First-principles data

| Crystal | Space group | Theory | Lattice constant a [Å] | experiment |
|---|---|---|---|---|
| vacancy-ordered double perovskite rubidium hexabromotellurate(IV) | Fm-3m | r2SCAN+rVV10 | 10.701 | a = 10.774 Å (synchrotron powder X-ray diffraction) |